Computed values

| Formula | Space group | Case | measured | Method | Volume [Å³/atom] |
|---|---|---|---|---|---|
| YScAl2O6 | P-3m1, no. 164 | +1.2% biaxial strain in the (10-10) plane | - | DFT-PBEsol | 11 |
| GeSi2O6 | C222 | -3% biaxial strain in the (001) plane | - | MACE-MPA-0+D3(BJ) (machine-learned potential) | 14 |
| Pd4GeTi | P-6m2, no. 187 | - | - | MACE-MPA-0 (machine-learned potential) | 15 |
| TaNbO5 | P2_1/m, no. 11 | +1.2% biaxial strain in the (001) plane | - | DFT-PBEsol | 14 |
| LaLuY2O6 | Pm, no. 6 | - | - | PET-OMat-S (machine-learned potential) | 14 |
| tetragonal PbTiO3 | P4mm, no. 99 | - | volume = 12.68 Å³/atom (298 K, diffraction) | DFT-r2SCAN | 13 |
| Ni3Pd | Fm-3m, no. 225 | at 5 GPa | - | SevenNet-0 (machine-learned potential) | 12 |
| WMoO6 | P4/mmm, no. 123 | - | - | DFT-PBEsol | 14 |
| AgCuAs2S2 | Pmn2_1, no. 31 | - | - | PET-OMAD-S (machine-learned potential) | 21 |
| InAlO3 | Pm-3m, no. 221 | - | - | DFT-r2SCAN | 10 |
| Al3P2As | Imm2, no. 44 | - | - | GFN1-xTB (tight binding) | 21 |
| Pb7S6Se | C2/m, no. 12 | - | - | DFT-PBE | 28 |
| bcc Al | - | - | Al (Fm-3m): volume = 16.60 Å³/atom (diffraction) | DFT-PBEsol | 17 |
| InGaPAs | Cm, no. 8 | +1.5% biaxial strain in the (001) plane | - | PET-OMat-S (machine-learned potential) | 26 |
| MoGeSi | I4mm, no. 107 | - | - | optB86b-vdW | 14 |
| ScPb2TaO6 | Amm2, no. 38 | +3.6% biaxial strain in the (010) plane | - | DFT-PBEsol | 14 |
| AlCu | R-3m, no. 166 | -0.5% biaxial strain in the (10-10) plane | unstrained AlCu (C2/m): volume = 14.03 Å³/atom (diffraction) | CHGNet 0.3.0 (machine-learned potential) | 14 |
| TaW3S8 | Pmm2, no. 25 | - | - | GFN1-xTB (tight binding) | 17 |
| Na2Li2OS | R-3m, no. 166 | - | - | DFT-PBE | 17 |
| Mo2CoS4 | C2/m, no. 12 | +2% biaxial strain in the (010) plane | unstrained Mo2CoS4 (C2/m): volume = 15.82 Å³/atom (diffraction) | GFN1-xTB (tight binding) | 16 |
| Cs2SnBr3I3 | Fmm2, no. 42 | - | - | DFT-PBE | 44 |
| WS2 | P6_3/mmc, no. 194 | +4.5% uniaxial strain along [1-100] | unstrained WS2 (P63/mmc): volume = 17.68 Å³/atom (diffraction) | LDA+SOC | 18 |
| YLuN2 | P4/mmm, no. 123 | - | - | DFT (LDA) | 13 |
| MnFeNi6 | P4/mmm, no. 123 | +1.5% biaxial strain in the (100) plane | - | DFT-PBE | 11 |